Compound	Symmetry	System	Functional	Remark	Result	experiment
CsCl-type ScIr	-	-	PBE0	-	E_f -1.2 eV per atom	formation enthalpy -180 kJ/mol (give or take 0.031, by direct synthesis calorimetry)
Ag8SnSe6	Pmn21, No. 31	-	HSE06+D3	it relaxed far from the starting structure	atomic volume 22 A^3/atom	volume 22.80 Å³/atom (diffraction)
A15 Nb3Al	-	-	B3LYP	-	unit-cell parameter a 5.208 Å	a = 5.187 Å (experimental column of Table I)
SeCl4	C2/c, No. 15	-	r2SCAN+rVV10	-	calculated bandgap 3.1 eV	-
cubic Laves phase LaIr2	-	-	SCAN	-	unit-cell parameter a 7.647 Å	a = 7.686 Å (diffraction)
Pd3Pb	Pm-3m	-	vdW-DF3-opt2	-	atomic volume 17 A^3/atom	volume 16.16 Å³/atom (diffraction)
Ce3Pd3Bi4	I-43d, No. 220	-	RPBE	-	atomic volume 26 A^3/atom	-
Fe3Al	Fm-3m	-	PBE0	-	E_f -0.1 eV per atom	formation enthalpy -78 kJ/mol, or -0.202 eV/atom (assessed experimental data)
B1 RbCl	-	-	B3LYP	-	calculated bandgap 6.3 eV	band gap 8.2 eV (NaCl type)
monoclinic KClO3	P21/m	-	HSE06+D3	-	calculated lowest direct bandgap 7.30 eV	band gap 8.0 eV (reflection and photoemission yield spectra)
eta′-Cu6Sn5	-	-	r2SCAN+D3	-	compression modulus 100 GPa	bulk modulus 84.4 GPa (ultrasonic pulse-echo)
Cs2TeI6	Fm-3m, No. 225	lattice parameters and atomic positions from r2SCAN+rVV10	QSGW	-	calculated bandgap 2.6 eV	band gap 1.5 eV (indirect)